Simulation summary

We ran HSE on S2N2 (space group P21/c, no. 14) and found that its calculated Eg (direct) is 3.89 eV.
When CuScSe2 (space group Pnma) is calculated with HSE, the calculated Eg (direct) is 1.91 eV and the calculated SOC-corrected band gap is 1.63 eV.
When SrMg2P2 (space group P-3m1, no. 164) is calculated with HSE, the calculated Eg (direct) is 2.99 eV and the calculated SOC-corrected band gap is 2.08 eV.
We ran HSE on RbInBr2 (space group R-3m, no. 166) and found that its calculated Eg (direct) is 3.52 eV.
When Mn2TiO4 (space group P4322) is calculated with r2SCAN+U, the calculated Eg (direct) is 1.93 eV.
When Cs2SiH6 (space group Fm-3m, no. 225) is calculated with HSE, the calculated Eg (direct) is 3.79 eV.
When BaMg2Sb2 (space group P-3m1, no. 164) is calculated with HSE, the calculated Eg (direct) is 2.14 eV and the calculated SOC-corrected band gap is 1.14 eV.
We ran r2SCAN+U on SnV3O9 (space group Cc) and found that its calculated Eg (direct) is 0.83 eV.
When BaZnOS (space group Cmcm, no. 63) is calculated with HSE, the calculated Eg (direct) is 3.69 eV and the calculated SOC-corrected band gap is 3.40 eV. Experiment gives it a band gap of 3.9 eV (powder, diffuse reflectance).
We ran HSE on Mo2SeS3 (space group P3m1, no. 156) and found that its calculated Eg (direct) is 1.62 eV.
We ran HSE on LaGaSe2 (space group Pm, no. 6) and found that its calculated Eg (direct) is 1.72 eV.
When langasite-type Ba3Ga3NbSi2O14 is calculated with HSE, the calculated Eg (direct) is 5.31 eV.
We ran HSE06+D3 on chalcopyrite ZnSiAs2 (space group I-42d) and found that its calculated Eg (direct) is 1.70 eV, its density ρ is 4.86 g cm⁻³ and its decomposition energy ΔEd (compound minus competing phases) is -101 meV per atom. Measurements on it find a smallest direct gap of 2.13 eV (300 K, A transition, electroreflectance) and a density of 4.7 g/cm³ (chalcopyrite).
We ran HSE on Mg2AlSbN4 (space group Pmn21, no. 31) and found that its calculated Eg (direct) is 3.10 eV.
When Pb4SnTeS4 (space group R3m, no. 160) is calculated with HSE06+D3, the calculated Eg (direct) is 0.50 eV, the density ρ is 7.61 g cm⁻³ and the decomposition energy ΔEd (compound minus competing phases) is 30 meV per atom.
We ran HSE on AlCrF6 (space group Fm-3m, no. 225) and found that its calculated Eg (direct) is 5.29 eV.
We ran HSE on Tl2BaO2 (space group R-3m, no. 166) and found that its calculated Eg (direct) is 2.70 eV.
We ran HSE on BaSrYWO6 (space group P-1, no. 2) and found that its calculated Eg (direct) is 0.94 eV.
We ran r2SCANh on BaS2 (space group C2/c, no. 15) and found that its calculated Eg (direct) is 2.68 eV, its density ρ is 3.75 g cm⁻³ and its decomposition energy ΔEd (compound minus competing phases) is -12 meV per atom. In the lab, BaS2 (C2/c) shows a density of 3.84 g/cm³ (YbS2 type, single crystal, X-ray density, X-ray diffraction).
When Ca2SnO4 (space group Pbam, no. 55) is calculated with r²SCAN, the calculated Eg (direct) is 3.52 eV. As measured, it has a band gap of 5.05 eV.
When Gd3YO6 (space group Ia-3) is calculated with HSE, the calculated Eg (direct) is 5.32 eV and the calculated SOC-corrected band gap is 5.25 eV.
When trirutile-type NiTa2O6 is calculated with HSE, the calculated Eg (direct) is 4.52 eV, the density ρ is 8.43 g cm⁻³ and the decomposition energy ΔEd (compound minus competing phases) is -35 meV per atom.
When Mg2SeS (space group R-3m, no. 166) is calculated with HSE, the calculated Eg (direct) is 3.71 eV and the calculated SOC-corrected band gap is 2.75 eV.
When cubic Na2WO4 is calculated with HSE, the calculated Eg (direct) is 6.76 eV.
When zinc-blende BeTe is calculated with SCAN, the calculated Eg (direct) is 3.98 eV. As measured, it has a smallest direct gap of 4.1 eV (298 K).
When NaNbO2 (space group P63/mmc) is calculated with HSE, the calculated Eg (direct) is 2.42 eV.
We ran r2SCANh on MnGe2Se4 (space group Pnma, no. 62) and found that its calculated Eg (direct) is 1.73 eV, its density ρ is 4.74 g cm⁻³ and its decomposition energy ΔEd (compound minus competing phases) is 45 meV per atom.
We ran HSE on Ca3Si8P14 (space group P21/c, no. 14) and found that its calculated Eg (direct) is 1.94 eV.
When Mg2InSbO6 (space group R3, no. 146) is calculated with HSE, the calculated Eg (direct) is 4.17 eV and the calculated SOC-corrected band gap is 4.07 eV.
We ran HSE on MgCd2Te3 (space group Cc, no. 9) and found that its calculated Eg (direct) is 2.08 eV and its calculated SOC-corrected band gap is 1.79 eV.
When Ca2SF2 (space group P-3m1, no. 164) is calculated with HSE, the calculated Eg (direct) is 4.77 eV.
When Br3Cl (space group P-1) is calculated with HSE, the calculated Eg (direct) is 2.93 eV.